Calculated properties

* SnS2 (I-42d): DFT (PBE) (remark: doubtful: it relaxed to a cell whose proportions differ from the given one's by over 8%) calculated smallest direct gap 1.920 eV [observed: SnS2 (P-3m1): smallest direct gap 2.88 eV (optical measurement)]
* La2Zr2O7 (Fd-3m): hybrid DFT (HSE06) calculated smallest direct gap 5.601 eV
* wurtzite AlP: GW (G0W0@PBE) calculated smallest direct gap 3.294 eV [observed: AlP (zincblende, F-43m): smallest direct gap 3.63 eV (4 K, optical)]
* ordered Sn0.5Si0.5C (P6_3mc), +1.5% shear, axes [1-100] and [0001]: hybrid DFT (HSE06) calculated smallest direct gap 3.087 eV
* zinc-blende ZnS, (111) in-plane biaxial strain of -1%: GW (G0W0@LDA) calculated smallest direct gap 3.192 eV [observed: unstrained ZnS (sphalerite, F-43m): band gap 3.6 eV]
* GaS, ultrathin sheet, isotropic in-plane strain of +1.2%: PBE0 calculated smallest direct gap 3.642 eV
* LuScO3 (R3m): hybrid DFT (HSE06) calculated smallest direct gap 5.265 eV
* 14H-SiC, [11-20] axis strained uniaxially by +1.6%: HSE06@PBE calculated smallest direct gap 3.919 eV [observed: unstrained SiC (cubic, F-43m): smallest direct gap 6.0 eV (300 K)]
* Sr2ScTaO6 (Pmm2): hybrid DFT (HSE06) calculated smallest direct gap 3.045 eV
* ordered SiS0.5Se1.5 (C2), in the unit cell of Ge2SSe3: HSE06+D3(BJ) calculated smallest direct gap 3.426 eV
* Cs2CdPbBr6 (Fm-3m), (001) in-plane biaxial strain of +2%: hybrid DFT (HSE06) calculated smallest direct gap 3.470 eV
* WZ AlAs: hybrid DFT (HSE06) calculated smallest direct gap 2.431 eV [observed: AlAs (F-43m): smallest direct gap 3.13 eV (Gamma-Gamma)]
* ordered Hf0.5Ti0.5Ge0.5Si0.5O4 (I-4m2), under 10 GPa pressure: revTPSS calculated smallest direct gap 1.693 eV
* MgSn3O4 (Pmm2), at 4.5 GPa: DFT (LDA) calculated smallest direct gap 1.580 eV
* Li2O (Pn-3m): hybrid DFT (HSE06) calculated smallest direct gap 4.710 eV
* CdBr2, ultrathin sheet: DFT (r2SCAN) calculated smallest direct gap 3.942 eV